Ti3Mo (Cmcm) by DFT (LDA) → calculated band gap 0.0 eV
Mn2CoS2O4 (Cm), uniaxial [010] strain of +1.6% by r²SCAN+rVV10 → calculated band gap 0.0 eV
Sr2GaSe4 (P21/c) by DFT-HSE06 → calculated band gap 1.7 eV
tungsten triselenide (C2/m) by DFT-HSE06 → calculated band gap 0.0 eV
alpha-N (Pa-3) by DD-r²SCANH → calculated band gap 14.5 eV; vs experiment: N2 (Pa-3): optical gap = 8.5 eV (film, 6 K, VUV absorption)
Al3B5Sb5As3 (P3m1) by DFT-HSE06 → calculated band gap 0.0 eV
Ga5ScN6 (Pmm2), on the lattice of Ga5AlN6 by DSH → calculated band gap 4.0 eV
Cu3Ni3Cd2 (Pmmm), in the unit cell of Pt3Ni3Cd2 by DFT-PBEsol → calculated band gap 0.0 eV